{"formula": "molybdenum telluride MoTe2", "case": "2D sheet", "xc": "LDA", "electron affinity (EA) [eV]": 3.91}
{"formula": "cubic perovskite BaSnO3", "xc": "PET-OMAD-S (machine-learned potential)", "bulk modulus [GPa]": 146, "experiment": "bulk modulus 176 GPa (cubic perovskite, powder, 300 K, high-pressure synchrotron x-ray diffraction)"}
{"formula": "niobium molybdenum sulfide NbMoS4", "case": "2D sheet", "xc": "GGA-PBEsol", "workfunction [eV]": 6.05}
{"formula": "TaNbAs2O10", "sg": "Pm, monoclinic", "case": "on the lattice of TaNbV2O10", "xc": "r²SCAN", "electron band mass [m_e]": 0.44}
{"formula": "stannite-type Cu2ZnSnSe4", "case": "at 8 GPa", "xc": "WC", "lowest zone-center optical phonon frequency (negative if imaginary) [cm-1]": 29.67}
{"formula": "InGa3PAs3", "sg": "Pm", "case": "-1.5% uniaxial strain along [010]", "xc": "GGA-PBEsol", "average volume per atom [Å^3/atom]": 23.2}
{"formula": "Sr2F3Cl", "sg": "R3m, rhombohedral", "xc": "SevenNet-0 (machine-learned potential)", "formation energy per atom [eV/atom]": -3.55}
{"formula": "barium zirconium lead oxide Ba2ZrPbO6", "sg": "P4/mmm, tetragonal", "xc": "HSE06@PBE", "computed smallest direct gap [eV]": 2.252}